wurtzite ZnO (P63mc), +3% shear strain between [0001] and [11-20] by PET-OMat-S+D3(BJ) (machine-learned potential) => directionally averaged lattice thermal conductivity κL at room temperature 43.79 W/(m K), 300 K lattice thermal conductivity (LTC) transverse to the c axis 41.81 W/(m K), c-axis lattice thermal conductivity at room temperature 47.75 W/(m K), directionally averaged lattice thermal conductivity at room temperature without isotope scattering 48.65 W/(m K); vs measured: unstrained ZnO (P63mc): thermal conductivity = 54 W/(m K) (300 K, handbook value), thermal conductivity = 54 W/(m K) (single crystal, along c, 300 K); unstrained ZnO (wurtzite, P63mc): thermal conductivity = 60 W/(m K) (in the basal plane)
Mo4AlSiN2 (P-6m2) by PET-MAD-S 1.6 (machine-learned potential) => formation energy -0.34 eV per atom